At the PBEsol level, the (110) chalcopyrite AgInSe2 surface (I-42d, No. 122) (film 4.3 angstroms in thickness) shows an ionization energy of 5.8 eV.

According to PBE0@PBE, rutile-type SiO2 has a theoretical maximum gap around the Fermi energy of 8.256 eV and a theoretical HOMO-LUMO energy gap ΔEHL of 8.256 eV. Measurements on it find an optical gap of 8.75 eV (single crystal, 290 K, optical absorption threshold).

At the LDA level, a neutral S-on-Al antisite in GaAlS3 (R3c) (40-atom cell) shows a net μ_spin per cell of 1 μ_B and a largest single-site spin moment (m_max) of 0.329 μ_B.

According to vdW-DF-cx, the (100) TiAl surface (P4/nmm, No. 129) (film 7.0 angstroms in thickness) has an electronic density of states near the Fermi level (within about 0.2 eV) of 0.894 states/eV per atom.

According to PBE, the (100) surface of MgTaNbO6 (P42nm) (7.2 Å film) has an ionization energy of 7.9 eV.

At the r2SCAN level, P substituting for Br in ScV2N2Br (P-6m2) (1 in 4) shows an electronic density of states near the Fermi level (within about 0.4 eV) of 0.657 states/eV per atom, a near-EF spin polarization of 28.64 %, a net μ_spin per cell of 9.349 μ_B and a largest single-site spin moment (m_max) of 1.310 μ_B.

According to SevenNet-l3i5 (machine-learned potential), a neutral Ga-on-Al antisite in Ga3AlN4 (P-43m) (32-atom cell, from the pure elements) has a defect formation enthalpy ΔHf of 1.9 eV.

At the LDA level, Ti6BSi2 (P-62m, No. 189) (remark: doubtful: it includes the strain energy of another functional's geometry) shows a formation enthalpy of -0.7 eV per atom.

At the revPBE level, NaCuCo2O4 (P-1, No. 2) (remark: doubtful) shows a directionally averaged hole effective mass (harmonic mean) of 3.187 m_0.

According to PBEsol, CoFe (Imma) has a mean atomic volume of 11 Å³ per atom. When CoFe (Pm-3m) is measured, the volume is 11.66 Å³/atom (diffraction).

At the LDA level, a neutral Ge vacancy (site 1 of 2) in SnGe2N4 (P21/m) (28-atom cell) shows a net μ_spin per cell of 4 μ_B and a largest single-site spin moment (m_max) of 0.581 μ_B.

According to HSEsol, W2S3O3 (Fmmm, No. 69) has a theoretical band gap Eg of 0.0 eV.

According to PBE+D3(BJ), SbPO4 (P21/m, No. 11) has a directionally averaged hole effective mass (harmonic mean) of 0.880 m_0.

According to PBE, the (110) chalcopyrite CuAlTe2 surface (film 4.3 angstroms in thickness) has an ionization energy of 5.5 eV.

According to PBEsol, GaAlNP (Cm, No. 8) has a lowest zone-center optical phonon frequency (negative if imaginary) of 82.82 cm^-1.

According to WC, the (010) MoP2 surface (Cmc21, No. 36) (film 22.5 angstroms in thickness) has a WF of 4.8 eV.